Simulation summary

tetragonal Ta2WMo (space group P4/mmm, tetragonal) / hybrid DFT (HSE06) (remark: doubtful: it includes the strain energy of another functional's geometry) / energy of formation: -0.15 eV per atom
tetragonal Rb2NaAuO (space group P4/mmm, tetragonal) / WC / mean electron mass: 0.35 electron masses
trigonal HfPt3S8 (space group P-3m1, trigonal) / r2SCAN+rVV10 / lowest optical phonon at the zone centre (negative if imaginary): 21.48 cm⁻¹
monoclinic Cd2GeO4 (space group C2/m, monoclinic) / rSCAN / mean electron mass: 0.19 electron masses [experiment: Cd2GeO4 (amorphous): electron mass = 0.33 m_e]
Mg2Cd3SSe4 (space group Imm2) / vdW-DF2 / energy of formation: -0.97 eV per atom
tetragonal Cs2BiOF5 (space group I4mm, tetragonal) / hybrid DFT (HSE06) / computed band gap: 3.65 eV
monoclinic CsKNa3H5 (space group Cm, monoclinic) / DFT (r2SCAN) / mean electronic relative permittivity: 2.809 / long-wavelength refractive index (mean over directions): 1.676
SrCuSi (space group P4/nmm) / HSE12s / computed band gap: 0.00 eV
orthorhombic ScIn2S4 (space group Imma, orthorhombic) / DFT (r2SCAN) / volume: 23.3 Å³ per atom
zinc-blende MgSe (space group F-43m), +2.4% biaxial strain in the (001) plane / DFT (PBEsol) / computed smallest direct gap: 2.374 eV [experiment: unstrained MgSe (zinc blende, F-43m): band gap = 4.05 eV (300 K)]
BaAl2Cd2 (space group I4/mmm) / DFT (PBEsol) / density: 5.553 g/cm³ / mean distance to the nearest neighbour: 2.918 Å / lattice constant a: 4.577 Å / lattice constant c: 11.88 Å / mean distance from the Cd site to its 4 nearest neighbours: 2.763 Å
Mg2Cd3S2Te3 (space group Imm2) / DFT (PBEsol) / transverse speed of sound in a polycrystal: 1.752 km/s / elastic Debye temperature: 190.0 K
D022 TaAl3 / DFT (PBEsol) (remark: without LO-TO splitting) / top optical phonon: 360 cm⁻¹
tetragonal Sc6Au4AlIn (space group I4/mmm, tetragonal) / vdW-DF3-opt2 / density of states within about 0.4 eV of the Fermi level: 0.787 states/eV per atom
CaAl2O4 (space group P21/m), -0.8% biaxial strain in the (001) plane / SevenNet-0 (machine-learned potential) / volume: 10.6 Å³ per atom [experiment: unstrained CaAl2O4 (P21/c): volume = 12.76 Å³/atom (diffraction)]
Be2GeSiAs4 (space group I-4) / DFT (r2SCAN) / volume: 19.3 Å³ per atom
monoclinic Pb2Zn2STe2Se (space group Pm, monoclinic) / DFT (LDA) (remark: doubtful: it includes the strain energy of another functional's geometry) / energy of formation: -0.35 eV per atom
hexagonal CsGdO2 (space group P6_3/mmc, hexagonal) / DFT (r2SCAN) / largest spin moment on one atom: 6.750 μB
rhombohedral SrCO3 (space group R3m, rhombohedral), -1% axial strain in the [1-100] direction / hybrid DFT (HSE06) / computed smallest direct gap: 6.451 eV / energy relative to the unstrained cell: 0.480 meV/atom / uniaxial stress, positive in tension: -1.170 GPa
B31 NiSi, -1% equibiaxial strain in (100) / rSCAN / density of states within about 0.2 eV of the Fermi level: 0.231 states/eV per atom
rhombohedral PdSiF6 (space group R-3m, rhombohedral) / DFT (PBEsol) / computed band gap: 0.00 eV
tetragonal BaSrCa2P2O (space group I4mm, tetragonal) / hybrid DFT (HSE06) / volume: 24.6 Å³ per atom
orthorhombic Al5P4As (space group Imm2, orthorhombic) / PET-OMAD-S (machine-learned potential) / shear modulus (Hill average): 41.12 GPa / Young's modulus (Hill average): 105.2 GPa / Poisson's ratio (Hill average): 0.279 / Vickers hardness (empirical estimate): 6.210 GPa / longitudinal speed of sound in a polycrystal: 7.118 km/s / transverse speed of sound in a polycrystal: 3.940 km/s
rhombohedral In2Ga5P6Sb (space group R3m, rhombohedral) / hybrid DFT (HSE06) / energy of formation: -0.38 eV per atom